crystal; space group; functional; remark; ΔHf [eV per atom]; experimental value
MgO; P4/mmm; LDA; doubtful: it relaxed to a cell whose proportions differ from the given one's by over 8%; -2.6; MgO (Fm-3m): formation enthalpy = -601.7 kJ/mol (298 K, Kubaschewski thermochemical tables)
Li2CuO2; C2/c; revPBE; doubtful: it includes the strain energy of another functional's geometry; -1.1; Li2CuO2 (Immm): formation enthalpy = -778.2 kJ/mol (powder, 298 K, oxide melt drop solution calorimetry)
W6CoCu intermetallic; Pm-3; LDA; doubtful: it includes the strain energy of another functional's geometry; 0.2; -
Cu2OSe; P-4m2; PBE; -; -0.3; -
LaPd5 intermetallic; P6/mmm; LDA; doubtful: it includes the strain energy of another functional's geometry; -0.5; -
ordered HfNiGe0.5Si0.5; Pmn2_1; MACE-MPA-0 (machine-learned potential); -; -0.8; -
TlNaO (thallium sodium oxide); P4/nmm; MACE-MPA-0 (machine-learned potential); doubtful; -0.8; -
ordered Ge0.5Sn0.5O2; I4_1md; PBEsol; doubtful: it includes the strain energy of another functional's geometry; -1.7; -
ordered LiTa0.5Nb0.5Se3; P4/m; LDA; doubtful: it includes the strain energy of another functional's geometry; -0.7; -
InLiSe (indium lithium selenide); P4/mmm; AM05; -; -0.5; -
NaBS2; Pmc21; rev-vdW-DF2; -; -0.7; -
TiNb3Si2C6; P3m1; PBE; -; 0.0; -